DFT results

At the DFT-r2SCAN level, PdAg in Pmmn, No. 59 (remark: doubtful: the average over energy may be far from the value at the Fermi level itself, and can even change the other way) shows a DOS within ~0.2 eV of EF of 0.494 states/eV per atom.
At the TM level, In4Bi in P-3m1 (remark: doubtful) shows a DOS within ~0.2 eV of EF of 0.441 states/eV per atom.
According to DFT-r2SCAN, tungsten digermanide (WGe₂) in I4/mmm, No. 139 ((001)-plane biaxial strain: +2.4%) has a DOS within ~0.2 eV of EF of 0.184 states/eV per atom, a mean magnitude of the group velocity on the Fermi surface of 4.350 10⁵ m/s, a strain energy per atom of 21.97 meV per atom and an avg. in-plane stress (+ = tension) of 9.346 GPa.
According to AM05, PbZnSSe in R3̄m, No. 166 has a DOS within ~0.2 eV of EF of 0.021 states/eV per atom.
At the WC level, FeTi₂BiO₆ in I4mm, No. 107 shows a DOS within ~0.2 eV of EF of 0.581 states/eV per atom, a spin polarization around the Fermi energy of -20.26 % and a largest atomic spin magnetic moment of 3.427 μ_B.
According to HISS, Fe2NiB3 in R32 (remark: doubtful: a missing or small moment may come from starting with too little spin, or none) has a DOS within ~0.2 eV of EF of 0.199 states/eV per atom.
According to DFT-HSE06, Sr₄Al₅La in P4/mmm, No. 123 (constrained to the Sr₄Mg₅La lattice) (remark: doubtful) has a DOS within ~0.2 eV of EF of 0.543 states/eV per atom.
According to vdW-DF2, shandite Co₃Sn₂S₂ ((101̄0)-plane biaxial strain: -1%) has a DOS within ~0.2 eV of EF of 0.444 states/eV per atom, a spin polarization around the Fermi energy of 50.75 % and a largest atomic spin magnetic moment of 0.354 μ_B. As measured, unstrained Co3Sn2S2 (rhombohedral shandite, R-3m) has an ordered moment of 0.3 μB (for Co, earlier transport measurements as cited).